First-principles data

[PET-MAD-S 1.6 (machine-learned potential)] TaNb₃Ru₄ (space group Cmmm, #65) (remark: without LO-TO splitting): top zone-centre optical mode = 251 cm-1
[DFT-PBEsol] (100) collapsed tetragonal CaFe₂As₂ surface, t_film = 5.9 Å (remark: doubtful): electronic density of states near the Fermi level (within about 0.2 eV) = 1.140 states/eV per atom
[DFT-PBEsol] La₂CeIr₉ (space group R3m, #160) (remark: doubtful: the average over energy may be far from the value at the Fermi level itself, and can even change the other way): electronic density of states near the Fermi level (within about 0.4 eV) = 1.147 states/eV per atom
[DFT-PBE] TiO₂ (space group P3₁21, #152): volume per atom = 20.1 Å³/atom; vs experimental value: TiO2 (P42/mnm): volume = 10.39 Å³/atom (300 K, diffraction)